Q: What does HSE06+D3(BJ) give for C12H12N2Te2 [P-1] (+1.2% uniaxial strain along [001])?
A: The effective mass of electrons is 1.13 m0.

Q: What does rev-vdW-DF2 give for TiMnTe4 [P-3m1] (+3% biaxial strain in the (0001) plane, other dimensions held)?
A: The mean nearest-neighbour (NN) spacing is 2.741 Å, the shortest Ti–neighbor distance in the first coordination shell is 2.796 Å and the maximum distance from Ti to its first-shell neighbors is 2.796 Å.

Task: estimate the BLYP result for V10Os [C2/m].
Answer: computed band gap Eg 0.00 eV

Task: estimate the HSE result for CaHfPb2O6 [F-43m].
Answer: formation energy -2.08 eV atom⁻¹

As measured, unstrained HfSiO4 (I41/amd) has a volume of 10.73 Å³/atom (diffraction).
Task: estimate the GGA-PBEsol result for HfSiO4 [I41/amd] (+0.75% uniaxial strain along [110]).
Answer: cell volume per atom 10.7 A^3/atom

In experiments on Ni2SiO4 (Pnma), the ordered moment is 2.08 μB (for Ni, the larger of two sites' moments, at 2 K, by neutron diffraction, on a powder).
Q: What does HSE give for Ni2SiO4 spinel (+2% biaxial strain in the (001) plane)?
A: The maximum spin magnetic moment on a single atom is 1.719 Bohr magnetons.

Q: What does WC give for D022 VPt3 [I4/mmm]?
A: The computed band gap Eg is 0.00 eV.

Task: estimate the r²SCAN result for Tl3Bi3Te5Se [Cm].
Answer: formation energy -0.36 eV atom⁻¹

Q: What does r²SCAN give for PdCoPt2 [P4/mmm]?
A: The electronic density of states near the Fermi level (within about 0.2 eV) is 1.075 states/eV per atom, the ⟨vF⟩ is 3.465 10⁵ m/s, the DOS spin polarization near EF is -45.99 % and the maximum spin magnetic moment on a single atom is 2.252 Bohr magnetons.

Task: estimate the HSE06+D3(BJ) result for C8H9NSe [P-1] (+1.5% biaxial strain in the (001) plane, other dimensions held).
Answer: computed smallest valence-to-conduction band gap at the same k-point 2.988 eV

Q: What does PET-OMAD-S (machine-learned potential) give for CsCuSe [P63/mmc] (on the lattice of TlCuSe)?
A: The bulk modulus is 78 GPa.

Q: What does GGA-PBEsol give for RbLi2SbCl6 [R-3]?
A: The effective mass of electrons is 0.96 m0.